Computed values

Formula & Symmetry & Case & measured & Functional & Remark & Result \\
\hline
magnesium hafnium tantalum nitride Mg$_3$Hf$_2$TaN$_6$ & C2/m & neutral Hf monovacancy, 36-atom simulation cell, with respect to the elemental phases & - & r²SCAN & - & formation energy 5.45 eV \\
Rh$_6$CuNiAl$_4$ intermetallic & I4/mmm & - & - & PBEsol & - & formation energy -0.70 eV/atom \\
Ti$_4$Cu$_3$Al intermetallic & P4mm & neutral Ti monovacancy (site 4 of 4), supercell of 32 atoms & - & r²SCAN & - & density of states within about 0.4 eV of the Fermi level 0.585 states/eV per atom \\
magnesium scandium selenide Mg$_4$ScSe$_5$ & I4/mmm & (110) slab, t$_{film}$ = 10.8 Å & - & rev-vdW-DF2 & - & density of states within about 0.2 eV of the Fermi level 0.326 states/eV per atom \\
titanium cobalt silicide TiCoSi & P$\bar{6}$2m & - & - & r²SCAN & - & density of states within about 0.4 eV of the Fermi level 0.624 states/eV per atom \\
Cs2ZrCl6 & Fm-3m & - & volume 31.50 Å³/atom (diffraction) & SevenNet-l3i5 (machine-learned potential) & - & volume 34.6 Å³/atom \\
CoAl$_3$ intermetallic & P$\bar{3}$m1 & neutral Co monovacancy, supercell of 36 atoms & - & HSE06 & doubtful: the run may have ended in a false, metastable or unconverged electronic or spin state & density of states within about 0.4 eV of the Fermi level 0.319 states/eV per atom; spin polarisation near the Fermi level -3.06 %; net spin moment of the cell 9.404 μB; largest spin moment on one atom 1.719 μB \\
Ga3Al2As4Sb & Cm & neutral Ga vacancy (site 2 of 3), 30-atom cell & - & r²SCAN & - & mean outward shift of the defect site's first shell of neighbours -0.131 Å; largest shift of a host atom 0.186 Å \\
tungsten titanium molybdenum telluride W$_2$TiMoTe$_8$ & Pmm2 & Sb incorporated on the Ti sublattice, 1 of 4 replaced & - & optB88-vdW & doubtful: it includes the strain energy of another functional's geometry & substitution energy 3.60 eV \\
scandium oxide Sc$_6$O & P$\bar{3}$1m & - & - & PBEsol & - & density of states within about 0.4 eV of the Fermi level 1.385 states/eV per atom \\
lanthanum palladium germanide La$_3$Pd$_4$Ge$_4$ & C2/m & - & - & r²SCAN & - & lattice constant a 6.111 Å; lattice constant b 25.16 Å; lattice constant c 4.258 Å \\
ScHfCoZn & P4mm & Zr substituting for Hf, 25% Zr & - & rev-vdW-DF2 & doubtful & net spin moment of the cell 1.035 μB; largest spin moment on one atom 0.307 μB \\
FePO4 & P-1 & neutral O vacancy (site 3 of 4), 36-atom cell & - & r²SCAN+rVV10 & - & calculated widest gap near the Fermi level 1.278 eV; calculated gap between filled and empty levels 1.278 eV \\
strontium niobium nitride Sr$_2$NbN$_3$ & C2/c & Ir incorporated on the Nb sublattice, 1 of 4 replaced & - & r²SCAN & - & substitution energy 5.67 eV \\
La$_4$SnPTe$_2$ & P2/m & neutral antisite Te on the Sn sublattice, supercell of 32 atoms & - & r²SCAN & - & mean outward shift of the defect site's first shell of neighbours 0.054 Å; largest shift of a host atom 0.070 Å \\
AlB2-type NbB$_2$ & P6/mmm & Au incorporated on the Nb sublattice, 1 of 8 replaced & - & PBEsol & doubtful: two programs disagree under PBEsol & substitution energy 5.70 eV \\
copper silicide Cu$_5$Si & P$\bar{6}$2m & neutral Cu monovacancy (next to 9 Cu and 3 Si), 36-site supercell, μ_Si at the Si-rich limit & - & PET-MAD-S 1.6 (machine-learned potential) & - & formation energy 0.84 eV \\
hafnium telluride Hf$_2$Te$_3$ & R$\bar{3}$ & (11$\bar{2}$0) slab, t$_{film}$ = 10.3 Å & - & MS-PBEl & - & calculated band gap 0.00 eV \\
Pt2Ge & P31m & Zn substituting for Ge (site 1 of 2), 1 in 18 & - & PBEsol & - & density of states within about 0.4 eV of the Fermi level 0.292 states/eV per atom \\
PtAu$_3$In$_2$ intermetallic & C2/m & (100) slab, t$_{film}$ = 12.7 Å & - & LDA & - & density of states within about 0.2 eV of the Fermi level 0.281 states/eV per atom \\
Ta3ReSe8 & Imm2 & V(Se)⁰ defect (site 3 of 4), 24 atoms/cell & - & rVV10 & doubtful: the average over energy may be far from the value at the Fermi level itself, and can even change the other way & density of states within about 0.4 eV of the Fermi level 0.253 states/eV per atom \\
scandium germanide Sc$_2$Ge & P4/nmm & (001) slab, t$_{film}$ = 22.3 Å & - & vdW-DF3-opt2 & - & work function 3.37 eV \\
titanium silver sulfide Ti$_3$AgS$_6$ & R$\bar{3}$ & - & - & r²SCAN+D3(BJ)-ATM & - & formation energy -1.43 eV/atom \\
Na2AgTlF6 & R3 & neutral Tl vacancy, 40-atom cell & - & DSH & - & calculated widest gap near the Fermi level 5.653 eV; calculated gap between filled and empty levels 5.653 eV; net spin moment of the cell 3 μB; largest spin moment on one atom 0.718 μB \\